DFT results

At the r2SCAN0 level, rock-salt CsH (Fm-3m) shows a formation energy of -0.27 eV atom⁻¹. Experimentally, it has a formation enthalpy of -54.2 kJ/mol (at 298 K, from a table of recommended values).

At the PET-OMATPES (a learned potential that was trained on r2SCAN), at its own relaxed structure and not DFT's level, B3 AlP shows a formation energy of -0.74 eV atom⁻¹. In experiments on it, the formation enthalpy is -0.863 eV/atom (298 K).

At the RPA level, frankdicksonite (BaF₂) (r²SCAN-relaxed geometry) shows a formation energy of -4.13 eV atom⁻¹. Experiment gives it a formation enthalpy of -1204 kJ/mol (298 K).

At the optB86b-vdW level, BaCrO4 (Pnma) shows a formation energy of -2.61 eV atom⁻¹. Experimentally, it has a formation enthalpy of -1446 kJ/mol, or -2.4978 eV/atom (298 K).

At the AM05 level, CoP₃ (Im3̄, no. 204) shows a formation energy of -0.62 eV atom⁻¹. In the lab, it shows a formation enthalpy of -65 kcal/mol (298 K).

At the revPBE+D3 level, MoSi2-type Hf2Cu (I4/mmm) shows a formation energy of -0.12 eV atom⁻¹.

At the HSEsol level, CaB4O7 (P21/c) shows a formation energy of -2.80 eV atom⁻¹. As measured, it has a formation enthalpy of -3360.3 kJ/mol, or -2.9023 eV/atom (single crystal, 298 K).

At the r2SCAN+rVV10, corrected for spin-orbit coupling level, LuAu2 (I4/mmm) shows a formation energy of -0.93 eV atom⁻¹.

According to revTPSS, Ba₂Cu₃O₄Cl₂ (I4/mmm, no. 139) has a formation energy of -1.52 eV atom⁻¹.

At the hybrid DFT (HSE06) level, NaSi3BO8 (P-1) shows a formation energy of -2.76 eV atom⁻¹.

According to r2SCANh, spinel ZnCr₂Se₄ has a formation energy of -0.94 eV atom⁻¹.

At the DFT-LDA level, B2 HfRu (Pm-3m) shows a formation energy of -0.77 eV atom⁻¹. In the lab, it shows a formation enthalpy of -183.6 kJ/mol (calorimetry).

At the AM05 level, PtHg₂ (P4/mmm, no. 123) shows a formation energy of -0.11 eV atom⁻¹. Measurements on it find a formation enthalpy of -44.4 kJ/mol (quoted).

At the AM05 level, Tl₄PbTe₃ (I4/mcm, no. 140) shows a formation energy of -0.29 eV atom⁻¹.

According to SCAN, Ba₂InSbSe₅ (Cmc2₁, no. 36) has a formation energy of -1.35 eV atom⁻¹.

At the OFR2 level, demicheleite-(I) (BiSI) shows a formation energy of -0.46 eV atom⁻¹. In experiments on it, the formation enthalpy is -121.2 kJ/mol (powder, 298 K, EMF with an ionic-liquid electrolyte).

At the BLYP level, vacancy-ordered double perovskite Cs₂TeI₆ shows a formation energy of -0.83 eV atom⁻¹.

At the DFT (PBE) level, Li₂SiO₃ (Cmc2₁, no. 36) shows a formation energy of -2.53 eV atom⁻¹. Experiment gives Li2SiO3 (Cmc21) a formation enthalpy of -1648.1 kJ/mol (298 K).

According to BEEF-vdW, Na₂SO₃ (P3̄, no. 147) has a formation energy of -1.69 eV atom⁻¹. Experiment gives it a formation enthalpy of -1100.8 kJ/mol (298 K).

At the r2SCAN+D4 level, CrCl2 (Pnnm) shows a formation energy of -1.46 eV atom⁻¹. In the lab, it shows a formation enthalpy of -94.5 kcal/mol, or -1.37 eV/atom (orthorhombic, 298 K).

According to vdW-DF-cx, phenacite-type Li₂WO₄ has a formation energy of -2.30 eV atom⁻¹. In experiments on it, the formation enthalpy is -1604 kJ/mol (trigonal).

At the DFT (r2SCAN) level, K₃Ta₂AsSe₁₁ (Cc, no. 9) shows a formation energy of -0.85 eV atom⁻¹.

According to PBE+D3, Gd₂CuO₄ (I4/mmm, no. 139) has a formation energy of -2.68 eV atom⁻¹.

At the revTPSS level, Ce₃Pd₃Bi₄ (I4̄3d, no. 220) shows a formation energy of -0.80 eV atom⁻¹.

According to r2SCANh, Na2SrGeS4 (R3c) has a formation energy of -1.41 eV atom⁻¹.

According to revPBE, C40 VSi₂ (P6₄22, no. 181) has a formation energy of -0.46 eV atom⁻¹. Experiment gives it a formation enthalpy of -30 kcal/mol (298 K).

According to BEEF-vdW, LiV₃O₈ (P2₁/m, no. 11) has a formation energy of -2.32 eV atom⁻¹.

According to revTPSS, epsilon-FeSi has a formation energy of -0.63 eV atom⁻¹. In experiments on FeSi (P213), the formation enthalpy is -78.8 kJ/mol (298.15 K).

According to RPA, LiClO4 (Pnma) (on the r2SCAN structure) has a formation energy of -0.55 eV atom⁻¹. Experimentally, it has a formation enthalpy of -381 kJ/mol (298.15 K).

According to PET-OMat (a learned potential that was trained on PBE), at its own relaxed structure and not DFT's, Hf₂Au (I4/mmm, no. 139) has a formation energy of -0.45 eV atom⁻¹.

According to B3LYP, C14 Laves phase TaFe₂ has a formation energy of 0.00 eV atom⁻¹. In the lab, it shows a formation enthalpy of -13.8 kcal/mol, or -0.199 eV/atom (298 K).

According to DFT (PBEsol), SrCu2O2 (I41/amd) has a formation energy of -1.40 eV atom⁻¹.